Calculated properties

Within revPBE, the (001) surface of rock-salt TiC (Fm-3m) (6.4 Å film) is found to have an E_vac − EF of 4.29 eV. In the lab, it shows a work function of 3.8 eV ((001) face, experiment quoted from Oshima et al.).
A sheet of Cu3Bi2 (P-3m1) (2 layers) was studied in PBE+D3(BJ), where its E_vac − EF equals 4.11 eV.
Within RPBE, the alpha-tungsten(111) surface (7.4 Å thick) is found to have an E_vac − EF of 4.12 eV. In experiments on it, the work function is 4.6 eV ((111) face, clean substrate before CO adsorption).
The (100) surface of FeCoNi (I4mm) (3.7 Å film) was studied in DFT (PBEsol), where its E_vac − EF equals 4.44 eV.